formula  space group  case  method  calculated VBM–CBM gap [eV]  observed
H2FeO2  -  nanosheet, -1% equibiaxial in-plane strain  HSE  1.39  -
Hf2Zr2C3N  R-3m  +1.2% biaxial strain in the (0001) plane  GGA-PBEsol  0.00  -
TiMo2S6  -  sheet, on the lattice of TiSn2S6  GGA-PBEsol  0.00  -
ordered Ta0.5Nb0.5Co2  F-43m, #216  -  GGA-PBEsol  0.00  -
Na2OsBr6  Fm-3m, #225  -  GGA-PBEsol  0.00  -
AsSbSeTe2  -  nanosheet, +3% equibiaxial in-plane strain  HSE  0.75  -
A15 Nb3Si  Pm-3n, #223  external pressure of 8 GPa  GGA-PBE  0.00  Nb3Si (A15, Pm-3n) at ambient pressure: band gap 0 eV (a metal, no gap)
BiTaO4 (bismuth tantalate)  Cmmm, #65  -  GW (G0W0@PBE)  2.62  BiTaO4 (P-1): band gap 2.77 eV (powder, UV-visible diffuse reflectance)